Calculated properties

Compound & Space group & System & measured & Theory & Volume per atom [Å3/atom] \\
\hline
Ga3AlN4 & P-43m & - & - & GFN1-xTB (tight binding) & 12.8 \\
tetragonal Ba₂SrTi₃O₉ & P4mm, tetragonal & (001) plane strained biaxially by +1.6% & - & LDA & 12.2 \\
rhombohedral ordered Mg₀.₅Zn₀.₅O & R3̄m, rhombohedral & - & - & GGA-PBE & 9.9 \\
orthorhombic ordered Ge₀.₁₂₅Si₀.₈₇₅ & Pmm2, orthorhombic & - & - & PET-OMAD-S (machine-learned potential) & 20.3 \\
trigonal Te & P3₁21, trigonal & (0001) plane strained biaxially by +3% & unstrained Te (P3121): volume = 33.94 Å³/atom (diffraction) & PBEsol+D3 & 32.5 \\
orthorhombic BaPbZr₂O₆ & Pmm2, orthorhombic & (001) plane strained biaxially by -1.5% & - & SevenNet-0 (machine-learned potential) & 15.2 \\
h-BN & P63/mmc & +1.2% biaxial strain in the (0001) plane & unstrained BN (P63/mmc): volume = 9.04 Å³/atom (diffraction) & vdW-DF-cx & 8.9 \\
monoclinic CrAlB₃ & Cm, monoclinic & (001) plane strained biaxially by -3% & - & GGA-PBEsol & 8.5 \\